Task: estimate the r²SCAN0 result for 6H-ZnS (space group P63mc, no. 186).
Answer: calculated band-gap energy 4.31 eV
Measurements on it find a band gap of 3.84 eV (6H).

Q: What does DFT-PBE give for ordered HgS0.5Se0.5 (space group P3m1, no. 156) (biaxially strained by -2.25% in the (0001) plane)?
A: The ΔE vs. the undeformed cell is 7.822 meV atom⁻¹ and the average of the two in-plane principal stresses (tension taken as positive) is -1.805 GPa.

Task: estimate the DFT-PBEsol result for the niobium oxide Nb2O5 (space group Pmm2, no. 25) (biaxially strained by -0.5% in the (010) plane).
Answer: cell volume per atom 12.2 Å3/atom
Measurements on unstrained Nb2O5 (C2/c) find a volume of 11.91 Å³/atom (diffraction).

Task: estimate the DFT (r2SCAN) result for the manganese telluride MnTe (space group P63/mmc, no. 194) (under 4 GPa pressure).
Answer: average Fermi velocity 3.896 10⁵ m/s and largest local magnetic moment (spin contribution) 3.878 μB
Experimentally, MnTe (P63/mmc) has an ordered moment of 4.62 μB (for Mn, at 2 K, by neutron diffraction, on a single crystal).

Q: What does SCAN give for ordered Sc0.5Al0.5N (space group Cm, no. 8) (ε_biax = -1.5% in the (010) plane, all other strains zero)?
A: The conduction-band effective mass is 1.24 m₀.

Q: What does PET-OMat-S (machine-learned potential) give for In2SbCl (space group R-3m, no. 166)?
A: The ΔEf is -0.38 eV atom⁻¹.

Task: estimate the DFT-PBEsol result for GaAlN2 (space group Pmn21) (at 6 GPa).
Answer: calculated band-gap energy 3.10 eV

Q: What does DFT (LDA) give for the indium lithium oxide InLiO (space group P4/mmm, no. 123) (biaxially strained by +3% in the (110) plane)?
A: The electronic DOS in a window of about ±0.2 eV centered on the Fermi energy is 0.166 states/eV per atom and the average Fermi velocity is 7.119 10⁵ m/s.